{"compound": "triclinic Mg2Zr5O12", "space_group": "P1", "method": "HSE06", "calculated band gap [eV]": 5.62}
{"compound": "chalcopyrite AgGaSe2", "experimental value": "band gap 1.83 eV (polycrystal, 10 K, photoluminescence), band gap 1.8 eV (powder, optical band gap)", "method": "QSGW with the vertex", "QP energy gap at the vertex-corrected QSGW level [eV]": 1.79, "minimum direct band gap from QSGW with vertex corrections [eV]": 1.79}
{"compound": "calcite-type FeBO3", "space_group": "R-3c", "experimental value": "bulk modulus 223.5 GPa (trigonal, 298 K, adiabatic, Hill average of single-crystal stiffnesses, Brillouin scattering)", "method": "r²SCAN", "bulk elastic modulus [GPa]": 193}
{"compound": "rhombohedral GdPt5Sb", "space_group": "R-3", "system": "(0001) surface plane", "method": "r²SCAN", "surface energy γ [J m-2]": 1.36}
{"compound": "tetragonal Cs3Mg2Cl7", "space_group": "I4/mmm", "method": "evGW0 from r²SCAN", "smallest direct gap from eigenvalue self-consistent GW0 [eV]": 8.48}
{"compound": "TaGa2", "space_group": "Cmcm", "system": "(131) surface", "method": "BEEF-vdW, on RPBE's structures", "E_ads(H) from BEEF-vdW [eV]": -0.46}
{"compound": "monoclinic Sr2CrMoO6", "space_group": "C2/m", "method": "r²SCAN+U", "net magnetic moment μ [μ_B/atom]": 0.00}
{"compound": "trigonal La4Sn2Br3", "space_group": "P-3m1", "method": "optB86b-vdW", "net magnetic moment μ [μ_B/atom]": 0.00}
{"compound": "triclinic Zr7N8", "space_group": "P-1", "system": "single bromine impurity atom", "method": "r²SCAN", "heat of solution of bromine on the nitrogen sublattice [eV]": 2.33, "solution energy of Br on the N site at saturation [eV]": 4.14, "ΔV per Br-for-N substitution [Å^3]": 12.1}
{"compound": "orthorhombic Al4Se3", "space_group": "Pnnm", "method": "HSE06", "calculated band gap [eV]": 0.66}
{"compound": "trigonal MgRhBi2", "space_group": "P-3m1", "system": "(0001) surface plane", "method": "r²SCAN", "workfunction [eV]": 3.49}
{"compound": "monoclinic Bi23AuTe24Se24", "space_group": "Cm", "method": "r²SCAN+rVV10", "calculated band gap [eV]": 0.00}
{"compound": "rhombohedral BiAs", "space_group": "R3m", "method": "rev-vdW-DF2", "ρ [g/cm³]": 8.33, "energy relative to the most stable decomposition products [meV atom⁻¹]": -28, "DOS at EF [per eV per atom]": 0.04}
{"compound": "Li7Ba2", "space_group": "C2/m", "system": "no spin", "method": "r²SCAN+rVV10", "volume per atom [Å³/atom]": 31.3}
{"compound": "orthorhombic BaCu2Te2", "space_group": "Pnma", "system": "(1 1 1) surface plane", "method": "r²SCAN", "surface energy γ [J m-2]": 0.44}
{"compound": "trigonal BaSr2MgSi2O8", "space_group": "P-3m1", "method": "HSE06", "calculated band gap [eV]": 6.75}
{"compound": "trigonal Nb3TeI3Cl4", "space_group": "P3m1", "method": "rev-vdW-DF2", "ρ [g/cm³]": 5.06, "energy relative to the most stable decomposition products [meV atom⁻¹]": 42}
{"compound": "Zr3SnO8", "space_group": "P2", "system": "(111) surface", "method": "r²SCAN", "surface energy γ [J m-2]": 1.37}
{"compound": "monoclinic Ga5As3Te3", "space_group": "Pc", "method": "r²SCAN+rVV10", "calculated band gap [eV]": 0.28}
{"compound": "cubic Rb2LiYI6", "space_group": "Fm-3m", "method": "DD-r²SCANH with spin-orbit coupling", "lowest direct band-to-band transition energy minus band gap in DD-r2SCANH [eV]": 0.00}
{"compound": "tetragonal MnCo", "space_group": "P4/nmm", "method": "r²SCAN", "volume per atom [Å³/atom]": 12.3}
{"compound": "rhombohedral Ti3N2", "space_group": "R-3c", "system": "(01-12) surface plane", "method": "the study of adsorption in BEEF-vdW (on RPBE's structures)", "BEEF-vdW ensemble uncertainty in the H adsorption energy [eV]": 0.06}
{"compound": "rhombohedral Hg3VO2F6", "space_group": "R-3m", "system": "(0001) surface plane", "method": "r²SCAN+rVV10", "semilocal electron affinity χ = E_vac − EC [eV]": 5.92, "ionization potential (semilocal DFT) [eV]": 6.40}
{"compound": "BaAl2Te4", "space_group": "P4/nbm", "method": "HSE06", "HSE06 hole complexity factor": 1.1, "smallest principal hole effective mass (HSE06) [m0]": 0.43, "largest eigenvalue of the HSE06 hole effective mass tensor [m0]": 1.04, "minimum vertical separation between the two highest valence bands near the VBM (HSE06) [eV]": 0.02, "assured p-type complexity factor at the HSE06 level": 1.1, "assured m*_DOS,h (HSE06) [m0]": 0.75}
{"compound": "rhombohedral CrMo31O48", "space_group": "R3", "method": "r²SCAN+U", "volume per atom [Å³/atom]": 12.0}
{"compound": "Y16Rh15In", "space_group": "Fm-3m", "system": "dilute In solute", "method": "r²SCAN", "remark": "with the In on Y", "dopant solution energy [eV]": -0.69, "dopant solution enthalpy ΔH_sol at the solid solubility limit [eV]": 0.23, "dopant relaxation volume [Å^3]": -8.3, "vacancy–solute binding energy Eb [eV]": 0.12}
{"compound": "Rb2ErCl5", "space_group": "Pnma", "method": "r²SCAN+rVV10", "position of the hole polaron level relative to the valence band edge [eV]": 2.97, "EST (hole) [eV]": 1.15, "self-trapped hole (STH) migration energy [eV]": 0.253}
{"compound": "tetragonal CuAl3P2Se2", "space_group": "P-4m2", "system": "(0 0 1) surface plane", "method": "HSE06, as a correction to r²SCAN+rVV10", "ionization energy I from DFT-HSE06 [eV]": 5.41, "EA (HSE06) [eV]": 3.52}
{"compound": "In12NbSb3O28", "space_group": "C2/m", "method": "HSE06", "volume per atom [Å³/atom]": 12.1}
{"compound": "rhombohedral Zr26SnO54", "space_group": "R-3m", "method": "r²SCAN", "ρ [g/cm³]": 6.22, "energy relative to the most stable decomposition products [meV atom⁻¹]": 66, "cohesive energy [eV atom⁻¹]": 7.35}
{"compound": "orthorhombic Zn2BeO3", "space_group": "Cmc2_1", "method": "r²SCAN+rVV10", "volume per atom [Å³/atom]": 9.8}
{"compound": "rhombohedral Ca3SnTe4", "space_group": "R-3m", "method": "r²SCAN+rVV10", "net magnetic moment μ [μ_B/atom]": 0.00}